{"formula": "VSe2", "case": "sheet, -1% biaxial strain in its plane", "xc": "PBE", "max. atomic spin moment ms [μ_B]": 0.984, "strain-induced change in total energy [meV/atom]": 2.397, "average in-plane stress (tensile positive) [N/m]": -1.154}
{"formula": "CdMnSe2", "sg": "#8", "xc": "PBEsol", "max. atomic spin moment ms [μ_B]": 4.140}
{"formula": "Li2Co2Ge2O7", "sg": "#40", "xc": "r2SCAN", "max. atomic spin moment ms [μ_B]": 2.620}
{"formula": "K2CuCl4", "sg": "P4/mmm", "xc": "PBEsol", "remark": "not the ground state", "max. atomic spin moment ms [μ_B]": 0.467}
{"formula": "hexagonal BaVSe3", "case": "under biaxial strain of +2% in the (0001) plane", "xc": "PBEsol", "remark": "doubtful: the k-mesh, or the interpolation on it, may be too coarse", "max. atomic spin moment ms [μ_B]": 1.011}
{"formula": "K3MoF6", "sg": "Fm-3m", "case": "at 10 GPa", "xc": "PBEsol", "remark": "doubtful", "max. atomic spin moment ms [μ_B]": 1.535}
{"formula": "CeBa2NbO6", "sg": "#123", "xc": "PBE", "max. atomic spin moment ms [μ_B]": 0.293}
{"formula": "CsMgFeF6", "sg": "#74", "xc": "r2SCAN", "max. atomic spin moment ms [μ_B]": 4.280}
{"formula": "Cu2FeSnS4", "sg": "Fmm2", "case": "+1.12% shear strain between [010] and [100]", "xc": "r2SCAN", "max. atomic spin moment ms [μ_B]": 3.103}
{"formula": "CrF3", "sg": "#167", "case": "opposite spins on successive (10-10) layers", "xc": "rSCAN", "max. atomic spin moment ms [μ_B]": 2.819, "observed": "CrF3 (rhombohedral VF3 type, R-3c): ordered moment = 3 μB (for Cr, neutron diffraction)"}
{"formula": "NaCrO2", "sg": "#12", "case": "under uniaxial strain of +1.5% in the [001] direction", "xc": "PBE", "max. atomic spin moment ms [μ_B]": 2.987}
{"formula": "HfMn2Ni20P6", "sg": "#225", "xc": "PBE", "max. atomic spin moment ms [μ_B]": 4.000}
{"formula": "NaCaVF6", "sg": "#163", "xc": "r2SCAN", "max. atomic spin moment ms [μ_B]": 1.850}
{"formula": "Co2Zn2Nb2O9", "sg": "#165", "xc": "r2SCAN", "max. atomic spin moment ms [μ_B]": 2.670}
{"formula": "Cu2CoSiS4", "sg": "I-42m", "case": "+1.6% biaxial strain in the (001) plane", "xc": "HSEsol", "max. atomic spin moment ms [μ_B]": 2.526}
{"formula": "CoNiTi2O6", "sg": "#146", "xc": "revPBE", "max. atomic spin moment ms [μ_B]": 2.458}
{"formula": "MnBr2", "case": "freestanding sheet, in-plane strain: +1.5%, biaxial", "xc": "PBE", "max. atomic spin moment ms [μ_B]": 4.452, "strain-induced change in total energy [meV/atom]": 2.435, "average in-plane stress (tensile positive) [N/m]": 0.579}
{"formula": "GdOBr", "sg": "P4/nmm", "case": "-2% biaxial strain in the (001) plane", "xc": "TPSS", "max. atomic spin moment ms [μ_B]": 6.695}
{"formula": "LiAsVO4", "sg": "Cmcm", "xc": "r2SCAN", "max. atomic spin moment ms [μ_B]": 2.590}
{"formula": "CsNaMnF6", "sg": "#216", "xc": "PBEsol+U", "max. atomic spin moment ms [μ_B]": 2.520}
{"formula": "K2CoF4", "sg": "#139", "case": "using the K2MnF4 cell parameters", "xc": "PBEsol", "max. atomic spin moment ms [μ_B]": 2.579}
{"formula": "LiMn5O7F", "sg": "#160", "xc": "r2SCAN", "max. atomic spin moment ms [μ_B]": 4.400}
{"formula": "BaNi2Si2O8", "sg": "#164", "xc": "PBE+U", "max. atomic spin moment ms [μ_B]": 2.170}
{"formula": "NiPS3", "sg": "#12", "case": "under biaxial strain of -1% in the (001) plane", "xc": "LDA", "max. atomic spin moment ms [μ_B]": 0.937, "observed": "unstrained NiPS3 (monoclinic layered honeycomb, C2/m): ordered moment = 1.05 μB (for Ni, quoted from earlier experiment)"}
{"formula": "Cs2MoNaF6", "sg": "Fm-3m", "xc": "PBE", "remark": "doubtful", "max. atomic spin moment ms [μ_B]": 1.705}
{"formula": "NaVP2S7", "sg": "#5", "xc": "LAK", "max. atomic spin moment ms [μ_B]": 1.852}
{"formula": "FeCl2", "sg": "#12", "case": "under uniaxial strain of +1% in the [010] direction", "xc": "rev-vdW-DF2", "remark": "not the ground state", "max. atomic spin moment ms [μ_B]": 3.445, "observed": "unstrained FeCl2 (hexagonal, R-3m): ordered moment = 4.4 μB (for Fe, neutron diffraction)"}
{"formula": "CdMnTi2O6", "sg": "#146", "case": "shear strain of +3.6% between the [11-20] and [0001] directions", "xc": "PBE", "max. atomic spin moment ms [μ_B]": 3.987, "strain-induced change in total energy [meV/atom]": 1.732, "shearing stress (τ) [GPa]": 1.331}
{"formula": "Ba5Nb4MnO15", "sg": "#166", "xc": "PBE+U", "max. atomic spin moment ms [μ_B]": 4.580}
{"formula": "rutile CoF2", "xc": "HSE06", "max. atomic spin moment ms [μ_B]": 2.789, "observed": "ordered moment = 2.57 μB (for Co, at a low temperature)"}
{"formula": "Sr3Cr2InO8", "sg": "#25", "xc": "r2SCAN", "max. atomic spin moment ms [μ_B]": 2.350}
{"formula": "Li3Ti3Co6Pd", "sg": "#194", "xc": "PBE", "max. atomic spin moment ms [μ_B]": 0.930}